DFT results

HSE06 hybrid DFT predicts that Al3B2As5 (R3m, No. 160) (under biaxial strain of -2.4% in the (10-10) plane) has an atomic volume of 18.5 Å³/atom. r2SCAN+D3(BJ) predicts that CSe (Pnma) (at 1.5 GPa) has an atomic volume of 22.7 Å³/atom. PBEsol+D3 gives SrCaB4C4 (I422, No. 97) an atomic volume of 10.9 Å³/atom. DFT (PBEsol) predicts that ordered Ga0.25Al0.75N (P3m1, No. 156) has an atomic volume of 10.7 Å³/atom. DFT-LDA gives wurtzite BP (uniaxial strain ε = -1.6% along [0001]) an atomic volume of 11.2 Å³/atom. In the lab, unstrained BP (F-43m) shows a volume of 11.77 Å³/atom (diffraction). HSE06 hybrid DFT gives La4CuIn3 (Pmm2, No. 25) (uniaxial strain ε = -0.5% along [010]) an atomic volume of 31.3 Å³/atom. SevenNet-l3i5 (machine-learned potential) gives ordered BeS0.5Se0.5 (I-42d, No. 122) (at a pressure of 16 GPa) an atomic volume of 13.8 Å³/atom. r2SCAN meta-GGA predicts that Cd2Mg3ZnTe6 (P1, No. 1) has an atomic volume of 33.3 Å³/atom.